cubic cobalt hexafluorozirconate / r2SCAN / density of states within about 0.2 eV of the Fermi level 0.961 states/eV per atom / spin polarisation near the Fermi level -100 % / largest spin moment on one atom 2.635 μB
Ba2TiPbO6 (P4/mmm), at 5 GPa / PBE / calculated smallest direct gap 0.479 eV
HfZrRuN3 (P21/m), on the lattice of HfZrNbN3 / revPBE (remark: doubtful) / density of states within about 0.4 eV of the Fermi level 0.383 states/eV per atom
Cd3Hg3S5Se (#156), -1% biaxial strain in the (0001) plane / r2SCAN / strain normal to the (0001) plane 0.935 %
ordered WS0.5Se0.5Te (#156) / HSE06@PBE / calculated smallest direct gap 1.518 eV
HgZn2Sn (F-43m), at 2 GPa / PBEsol / lattice constant a 6.802 Å / density 9.499 g/cm³ / mean distance to the nearest neighbour 2.945 Å / shortest distance from Zn to its first shell of neighbours 2.945 Å / longest distance from Zn to its first shell of neighbours 2.945 Å / change in volume -2.978 %
zinc silicon nitride (ZnSiN2) (#156), at 10 GPa / PET-OMAD-S (machine-learned potential) / volume 10.0 Å³/atom
Ga4N3P (#25) / PBE+D3(BJ) / volume 15.1 Å³/atom
GeAl (#65) / PBEsol / density 4.752 g/cm³ / mean distance to the nearest neighbour 2.819 Å / lattice constant a 2.849 Å / lattice constant b 5.023 Å / lattice constant c 4.864 Å / mean distance from the Ge site to its 10 nearest neighbours 2.852 Å
ordered NbW0.5Mo0.5S4 (#8) / r2SCAN+rVV10 (remark: doubtful) / density of states within about 0.4 eV of the Fermi level 0.413 states/eV per atom
PrAu2Cd (#225), +1.5% biaxial strain in the (001) plane / PBEsol (remark: not the ground state) / density 12.51 g/cm³ / mean distance to the nearest neighbour 3.034 Å / shortest distance from Au to its first shell of neighbours 3.034 Å / longest distance from Au to its first shell of neighbours 3.034 Å / strain normal to the (001) plane -2.060 %
rhombohedral sodium niobate (#161) / LDA / energy of formation -3.00 eV/atom; vs lab value: NaNbO3 (orthorhombic perovskite, Pbcm): formation enthalpy -1299 kJ/mol (powder, 298 K, oxide melt solution calorimetry with thermochemical cycle)
ordered Mg0.25Cd0.25Zn0.5Te (#8), +1.5% biaxial strain in the (001) plane / r2SCAN / lattice constant a 14.99 Å / lattice constant b 4.510 Å / lattice constant c 7.672 Å / density 5.069 g/cm³ / mean distance to the nearest neighbour 2.704 Å / shortest distance from Zn to its first shell of neighbours 2.650 Å
ordered AuGaSe0.5Te1.5 (#42) / PBEsol / energy of formation 0.03 eV/atom
AgCu2Co (#187), on the lattice of AgCu2Al / PBEsol / Drude plasma energy (along c) 6.306 eV / resistivity times mean free path, ρλ (mean over directions) 8.682 10⁻¹⁶ Ω m² / resistivity times mean free path, ρλ (in the basal plane) 8.554 10⁻¹⁶ Ω m² / resistivity times mean free path, ρλ (along c) 8.949 10⁻¹⁶ Ω m²
zincblende indium phosphide (#216), -1% uniaxial strain along [111] / GFN1-xTB (tight binding) / volume 26.5 Å³/atom; vs lab value: unstrained InP (F-43m): volume 25.41 Å³/atom (diffraction)
SiSSe (P3m1), on the lattice of GeSSe / PET-OMat-S+D3(BJ) (machine-learned potential) / bulk modulus 32 GPa
ZrSSe, two-dimensional crystal / PBE / hole mass (harmonic mean over directions) 0.211 m_e
ZrSi5C6 (#156) / GFN1-xTB (tight binding) / hole mass (harmonic mean over directions) 1.254 m_e
manganese phosphorus trisulfide (MnPS3), two-dimensional crystal, on the lattice of MnPSe3 / LDA (VWN) / net moment 0.92 μB/atom
lead(II) oxide (PbO) (#129), on the lattice of SnO / r2SCAN+rVV10 / calculated smallest direct gap 1.948 eV; vs lab value: unstrained PbO (P4/nmm): smallest direct gap 2.84 eV (300 K, optical absorption)
ordered GeZr0.5Ti0.5O3 (#107) / WC / mean electron mass 0.41 m_e
Mn2Fe3Co3 (#25), +1.2% uniaxial strain along [100] / r2SCAN / density of states within about 0.2 eV of the Fermi level 1.048 states/eV per atom / spin polarisation near the Fermi level -48.70 % / largest spin moment on one atom 2.928 μB
Pb2HfRuO6 (#87) / PBEsol / energy of formation -1.86 eV/atom